1. chromium bromide (CrBr3) in R-3: BLYP (remark: it relaxed far from the starting structure; the highest polar mode's) TO phonon at Γ 276 cm⁻¹
2. gamma-Ni31Si12: r²SCAN+D4 net moment 0.00 μB/atom
3. rhombohedral F3Ga: HSE06+D3 calculated least direct gap 7.76 eV; vs observed: band gap 9.8 eV
4. sodium oxide (Na2O) in Fm-3m: optB88-vdW volume 14.1 Å³/atom; vs observed: volume 14.25 Å³/atom (diffraction)
5. cubic perovskite KMnF3 in Pm-3m: AM05 spin moment of Mn 4.10 μB; vs observed: ordered moment 5.1 μB (perovskite, for Mn, neutron diffraction)
6. zinc blende MgS: HSE06+D3 calculated least direct gap 4.73 eV
7. zircon ErO4V: DFT-LDA lattice constant a 6.974 Å, lattice constant c 6.136 Å; vs observed: a = 7.098, c = 6.272 Å (diffraction)
8. β-pyrochlore KO6Os2: HSE calculated band gap 0.00 eV; vs observed: band gap 0 eV (β-pyrochlore, a metal, no gap)
9. LuN in Fm-3m: r²SCAN+rVV10 volume 13.2 Å³/atom; vs observed: volume 13.53 Å³/atom (diffraction)
10. FeGeH6O6 in P1: vdW-DF2 volume 8.3 Å³/atom
11. hexagonal WC in P-6m2: rev-vdW-DF2 bulk modulus 394 GPa; vs observed: bulk modulus 383 GPa (ceramic, hot-pressed, 2.8 wt% W2C, about 1% porosity)
12. cesium zinc tin selenide (Cs2ZnSn3Se8) in P212121: PBE+D3 lattice constant a 7.829 Å, lattice constant b 12.502 Å, lattice constant c 18.411 Å; vs observed: a = 7.815, b = 12.653, c = 18.375 Å (293 K, diffraction, on the paper's own axes)
13. As2K3S8Sm in C2/c: HSEsol volume 27.5 Å³/atom; vs observed: volume 27.49 Å³/atom (220 K, diffraction)
14. Heusler GaNi2V: revPBE+D3 energy of formation -0.33 eV/atom
15. BCMo2 in Cmcm: GGA-PBE volume 10.4 Å³/atom
16. C15 LuFe2 in Fd-3m: optB86b-vdW spin moment of Lu 0.23 μB, spin moment of Fe 1.71 μB; vs observed: ordered moment 1.7 μB (C15 cubic Laves, for Fe, neutron diffraction)